Simulation summary

RhCo (space group P-6m2) was studied in PET-OMat-S (machine-learned potential), where its formation energy equals 0.04 eV/atom. NiSi2 (space group Fm-3m, No. 225) (+2% uniaxial strain along [111]) was studied in GGA-PBE, where its density of states within about 0.2 eV of the Fermi level equals 0.310 states/eV per atom, its mean Fermi velocity equals 6.655 10⁵ m/s, its energy relative to the unstrained cell equals 3.171 meV/atom and its uniaxial stress, positive in tension equals 3.751 GPa. InLu3N4 (space group Cmmm, No. 65) was studied in PET-MAD-S 1.6 (machine-learned potential), where its volume equals 13.0 Å³/atom. tetragonal WSi2 (space group I4/mmm) was studied in GGA-PBE (remark: without LO-TO splitting), where its highest zone-center phonon frequency equals 437 cm-1. In experiments on WSi2 (I4/mmm), the highest zone-centre phonon is 450 cm⁻¹ (film, Raman scattering). Within HSE, an isolated sheet of B2PN (+1.6% uniaxial strain along a shortest lattice vector) is found to have a computed smallest direct gap of 3.045 eV. GeSiO4 (space group Cmmm, No. 65) was studied in GW (G0W0 from PBE), where its computed band gap equals 5.56 eV. Within GGA-PBEsol, Hg2BaSi2Te7 (space group Pc, No. 7) is found to have a density of 6.218 g/cm³, a mean distance to the nearest neighbour of 2.649 Å, a lattice constant a of 8.080 Å, a lattice constant b of 7.059 Å, a lattice constant c of 16.02 Å and a β of the conventional cell of 119.6 °. An isolated sheet of SnZrHf2S8 (on the lattice of Hf2TiSnS8) was studied in DFT-LDA, where its computed smallest direct gap equals 0.939 eV. Within GGA-PBEsol, PdP2 (space group C2/c, No. 15) (+1.5% biaxial strain in the (001) plane) is found to have a lowest optical phonon at the zone centre (negative if imaginary) of 122.5 cm⁻¹. Ni5Fe2 (space group C2/m, No. 12) was studied in SevenNet-l3i5 (machine-learned potential), where its bulk modulus equals 155 GPa. CsYCdSe3 (space group Cmcm) (+1.2% shear strain between [010] and [001]) was studied in HSE06@PBE, where its computed band gap equals 3.07 eV. In experiments on CsYCdSe3 (Cmcm), the optical gap is 2.54 eV (for light along the 11.1 Å axis, at an unstated temperature, by optical absorption, on a single crystal). Within GW (G0W0 from PBEsol), VInP2Br2 (space group Pm, No. 6) is found to have a computed smallest direct gap of 0.488 eV.